Simulation summary

formula & space group & case & experimental value & method & remark & result \\
\hline
In2S3 (indium sulfide) & Cc & under uniaxial strain of -4.5% in the [010] direction & - & PBEsol & - & hole conductivity effective mass (directional harmonic mean) 0.992 mₑ; strain energy 3.906 meV/atom; axial stress under uniaxial loading (tensile positive) -0.998 GPa \\
BaFePtO6 & P-31c & no spin & - & r2SCAN-L & - & density of states N(E) averaged over approximately EF ± 0.4 eV 0.770 states/eV per atom; energy relative to the ferromagnetically initialized state 618.6 meV per Fe atom \\
MnB2 (manganese diboride) & P6/mmm & - & - & PBEsol & not the ground state & minimum optical phonon frequency ω_min at the Γ point (imaginary modes negative) 389.5 cm⁻¹ \\
Sr3Ca3HfO8 & C2/m & - & - & r²SCAN & - & electron effective mass m* 0.68 mₑ \\
Rh4Ni & R-3m & - & - & BEEF-vdW & doubtful: it includes the strain energy of another functional's geometry & E_form 0.06 eV per atom \\
Cs2UO2I4 & C2/m & - & - & PBEsol & - & E_form -1.93 eV per atom \\
NaLiRaSnSe4 & I-4 & - & - & rSCAN & - & median energy of optical excitations 5.687 eV \\
C6H8N2O2 & P21/c & - & - & PET-OMat-S+D3(BJ) (machine-learned potential) & doubtful: it relaxed to a cell whose proportions differ from the given one's by over 8%; without LO-TO splitting & highest Γ-point phonon frequency 3146 cm⁻¹ \\
Y4BiTe3 & Pmmm & - & - & PBEsol & - & average volume per atom 28.7 Å3/atom \\
ordered Hg0.25Zn0.75S0.75Se0.25 & P3m1 & - & - & HSE06@PBE & - & calculated E_gap 1.08 eV \\
Sc4Al2O & I4/mmm & - & - & r²SCAN & - & E_form -1.16 eV per atom \\
Pb2MgSi2O7 & P-421m & - & - & HSE06 & - & calculated E_gap 4.08 eV \\
BiAlO3 & R3m & - & - & PBEsol & - & E_form -2.20 eV per atom \\
CuCN (copper(I) cyanide) & R3m & - & a = 5.912, c = 4.849 Å (powder, 10 K, neutron diffraction); CuCN (phase not stated): density = 2.9 g/cm³ (298 K) & r2SCAN+D3(BJ) & - & density ρ 3.342 g/cm3; average nearest-neighbor distance ⟨dNN⟩ 1.383 angstrom; cell length a 5.668 angstrom; c-axis length 4.799 angstrom; average distance from the Cu site to its 2 nearest neighbors 1.815 angstrom \\
Ca2B2SiO7 & P-421m & under uniaxial strain of +2% in the [100] direction & - & evGW@r2SCAN & - & calculated minimum direct band gap 9.380 eV \\
Co6BSnPb & P4/nmm & - & - & PBEsol & - & net magnetization 0.24 Bohr magnetons per atom \\
SrPbIn2Al2Te8 & P422 & - & - & PET-MAD-S 1.6 (machine-learned potential) & - & shear modulus (VRH average) 13.73 GPa; Hill-averaged Young's modulus 34.93 GPa; single-crystal elastic constant C11 37.79 GPa; single-crystal elastic constant C12 20.85 GPa; single-crystal elastic constant C13 13.67 GPa; single-crystal elastic constant C33 60.06 GPa \\
CeNiAl & P-62m & - & - & AM05 & doubtful: the average over energy may be far from the value at the Fermi level itself, and can even change the other way & density of states N(E) averaged over approximately EF ± 0.2 eV 1.491 states/eV per atom \\
ordered W0.5Mo0.5IrNi2 & Amm2 & - & - & HSEsol & - & density of states N(E) averaged over approximately EF ± 0.2 eV 0.491 states/eV per atom \\
Os2PO5 & I41/amd & -3% uniaxial strain along [001], other dimensions held & - & r²SCAN & doubtful & strain energy 8.369 meV/atom \\
SnGeCSi5 & P222 & -1.5% uniaxial strain along [001] & - & r²SCAN & - & average volume per atom 18.9 Å3/atom \\
LaPdAl & P-6m2 & - & - & r²SCAN & - & average volume per atom 23.7 Å3/atom \\
CuCr2S4 (copper thiochromite) & I41/amd & (001) biaxial strain, ε = +2% & unstrained CuCr2S4 (spinel, Fd-3m): band gap = 0 eV (metallic, no gap) & optB88-vdW & - & calculated E_gap 0.00 eV \\
CdHg4Se5 & I-4 & -4.5% biaxial strain in the (001) plane & - & Stillinger-Weber (force field) & - & strain energy 26.14 meV/atom; average in-plane normal stress (+ tensile, − compressive) -3.394 GPa \\